First-principles data

With DFT-HSE06, we obtain for cubic Ag3 Na1 Se4 Zr1 (No. 215) a theoretical direct band gap of 2.664 eV.
With optB86b-vdW, we obtain for InB4PSb2As2 (P1) a theoretical band-gap energy of 0.84 eV.
Calculations on tetragonal I1 N1 Ti1 (No. 129) with r2SCAN+D3(BJ) yield a heat of formation of -1.30 eV atom⁻¹.
With DFT-r2SCAN, we obtain for tetragonal In1 Lu1 Sc1 (No. 129) a density of states within about 0.2 eV of the Fermi energy of 0.881 states/eV per atom, a Drude plasma energy ħω_p averaged over directions of 2.626 eV, a basal-plane Drude plasma energy ħω_p of 2.880 eV, a Drude plasma energy ħω_p along the c axis of 2.024 eV, a bulk resistivity × MFP, directional mean of 20.92 10⁻¹⁶ Ω m² and a ρ0λ within the basal plane of 18.11 10⁻¹⁶ Ω m².
Calculations on rhombohedral NaN₃ with HSE06+BSE yield a binding energy of the first direct exciton of 3.669 eV.
Calculations on wurtzite CdS (P63mc) (-0.75% uniaxial strain along [1-100]) with DFT-PBEsol (remark: without LO-TO splitting) yield a highest optical phonon frequency at Γ of 298 cm⁻¹. As measured, CdS (F-43m) has a highest zone-centre phonon of 246 cm⁻¹ (film, 4.1 nm, 100 K, in situ resonant Raman).
Calculations on WMo (Fd-3m) with DFT-PBEsol yield a volume per atom of 15.5 A^3/atom.
Calculations on rhombohedral As2 Ga2 Mg1 O7 (No. 155) with DFT-PBEsol yield a lowest q = 0 optical phonon frequency ν_opt (minus sign if imaginary) of 22.47 cm⁻¹, a mean high-frequency relative permittivity of 3.640, a n∞ (orientational average) of 1.908 and a birefringence (ne − no) of -0.139.